- CoAgSn6 (R-3): HISS+SOC DOS near E_F (about ±0.2 eV) 0.332 states/eV per atom
- Na3BiSe4 (Cmmm): DFT-LDA DOS near E_F (about ±0.2 eV) 0.428 states/eV per atom
- Hf2Ti2IrCu (P4/mmm), -1.2% biaxial strain in the (001) plane: DFT-LDA DOS near E_F (about ±0.2 eV) 0.478 states/eV per atom, elastic strain energy 3.365 meV per atom, mean in-plane normal stress in the tension-positive convention -2.745 GPa
- Mg2PtGaO6 (R3): DFT (PBEsol) DOS near E_F (about ±0.2 eV) 0.498 states/eV per atom
- Ge3S2Te4 (P3m1): r2SCAN+D3(BJ) DOS near E_F (about ±0.2 eV) 0.606 states/eV per atom
- Cu2Pb3Se3Te2 (R-3m): DFT (PBEsol) DOS near E_F (about ±0.2 eV) 0.636 states/eV per atom
- VSb3N5 (Cm): DFT (PBEsol) DOS near E_F (about ±0.2 eV) 0.278 states/eV per atom
- TaS2 (P42/mnm): hybrid DFT (HSE06) DOS near E_F (about ±0.2 eV) 0.405 states/eV per atom
- Ir8Ni (I4/mmm), under uniaxial strain of -1.5% in the [100] direction: r2SCAN+rVV10 DOS near E_F (about ±0.2 eV) 1.030 states/eV per atom
- GeSi8C (R3m), on the lattice of SnSi8C: r2SCAN+SOC DOS near E_F (about ±0.2 eV) 0.035 states/eV per atom
- Cd4SnS5 (I4/mmm): rMGGAC DOS near E_F (about ±0.2 eV) 0.085 states/eV per atom
- TaTi2S2Se4 (Cm), cell parameters taken from TaSn2S2Se4: rVV10 DOS near E_F (about ±0.2 eV) 0.640 states/eV per atom, spin polarisation near the Fermi level 84.13 %, largest atomic spin magnetic moment 0.406 μ_B
- Ca6In2O (Fm-3m): vdW-DF3-opt1 DOS near E_F (about ±0.2 eV) 1.081 states/eV per atom
- ordered BaMg0.75Zn0.25 (P4/mmm): rMS-RPBEl DOS near E_F (about ±0.2 eV) 0.845 states/eV per atom
- Hf4NbC4 (I4/m): TPSS DOS near E_F (about ±0.2 eV) 0.425 states/eV per atom
- PuGa2 (P6/mmm): DFT (r2SCAN) DOS near E_F (about ±0.2 eV) 0.924 states/eV per atom, ⟨v_F⟩ 2.472 10⁵ m/s, spin polarisation near the Fermi level 47.11 %, largest atomic spin magnetic moment 5.317 μ_B
- Sr2CuAuIn4 (Amm2): WC (remark: doubtful) DOS near E_F (about ±0.2 eV) 0.399 states/eV per atom
- Nd2MnO4 (I4/mmm), on the lattice of Nd2CuO4: DFT (r2SCAN) (remark: doubtful: a control may not isolate what it is meant to, or may not be quite as described) DOS near E_F (about ±0.2 eV) 1.348 states/eV per atom, spin polarisation near the Fermi level 83.39 %, largest atomic spin magnetic moment 4.182 μ_B
- Sc3CoCu2 (P4/mmm): TPSS DOS near E_F (about ±0.2 eV) 0.801 states/eV per atom, largest atomic spin magnetic moment 0.000 μ_B
- Mg4ScAg5 (P4/mmm): DFT (r2SCAN) DOS near E_F (about ±0.2 eV) 0.386 states/eV per atom
- In2Ga2PSb3 (R-3m): r2SCAN+D3(BJ)-ATM (remark: doubtful) DOS near E_F (about ±0.2 eV) 0.483 states/eV per atom
- FeCo5Ga2 (I4/mmm): DFT (PBEsol) DOS near E_F (about ±0.2 eV) 0.932 states/eV per atom, spin polarisation near the Fermi level -57.91 %, largest atomic spin magnetic moment 2.677 μ_B
- NbPt2Se4Te2 (Cm), +1% uniaxial strain along [010]: DFT-LDA DOS near E_F (about ±0.2 eV) 0.487 states/eV per atom
- ZrWSnS6 (P3m1): DFT-LDA DOS near E_F (about ±0.2 eV) 0.228 states/eV per atom
- PrVO3 (Pm-3m): PBEsol+U+SOC DOS near E_F (about ±0.2 eV) 0.549 states/eV per atom, largest atomic spin magnetic moment 0.461 μ_B, max. abs. orbital moment on a single atom 0.569 μ_B; vs measured: PrVO3 (P21/c): ordered moment = 1.62 μB (single crystal, for Pr, 10 K, single-crystal neutron diffraction)
- Ni2Cu3 (Immm): hybrid DFT (HSE06) DOS near E_F (about ±0.2 eV) 0.289 states/eV per atom, spin polarisation near the Fermi level -22.10 %, largest atomic spin magnetic moment 0.905 μ_B
- nickel (Fm-3m): DFT (PBEsol) DOS near E_F (about ±0.2 eV) 1.668 states/eV per atom, ⟨v_F⟩ 2.829 10⁵ m/s, spin polarisation near the Fermi level -80.32 %, arithmetic mean of the Voigt and Reuss shear moduli 107.2 GPa, VRH Young's modulus 277.8 GPa, elastic stiffness coefficient c11 314.4 GPa; vs measured: shear modulus = 73 GPa (approximate, sample dependent), Young's modulus = 215 GPa (99% Ni), C11 = 250 GPa (298 K)
- HfCuSiP (P4/nmm): DFT-LDA DOS near E_F (about ±0.2 eV) 0.173 states/eV per atom
- AuAg (Pm-3m): SCAN DOS near E_F (about ±0.2 eV) 0.276 states/eV per atom, E − E(I41/amd) 53.59 meV per atom
- Mg2FePtO6 (R-3): DFT (PBEsol) DOS near E_F (about ±0.2 eV) 0.358 states/eV per atom, spin polarisation near the Fermi level -95.18 %, largest atomic spin magnetic moment 1.550 μ_B
- Sc5Co (C2/m), +1% biaxial strain in the (001) plane, other dimensions held: DFT (PBEsol) DOS near E_F (about ±0.2 eV) 1.319 states/eV per atom, elastic strain energy 1.889 meV per atom, mean in-plane normal stress in the tension-positive convention 1.617 GPa
- Hf2ZrTiN4 (C2/m), under uniaxial strain of -2% in the [100] direction: DFT-LDA DOS near E_F (about ±0.2 eV) 0.366 states/eV per atom